First-principles data

r²SCAN run on orthorhombic Gd2LuTiO5N (No. 36) finished: formation energy = -3.34 eV per atom
r²SCAN run on MgAl2O4 (R-3m) finished: formation energy = -3.09 eV per atom [experiment: MgAl2O4 (Fd-3m): formation enthalpy -2299 kJ/mol (298 K, NIST-JANAF thermochemical tables)]
r2SCAN+rVV10 run on monoclinic potassium cadmium telluride (K12Cd6Te11) (No. 8) finished: formation energy = -0.98 eV per atom
r²SCAN run on tetragonal ordered CdSe0.25S0.75 (No. 139) finished: formation energy = -0.70 eV per atom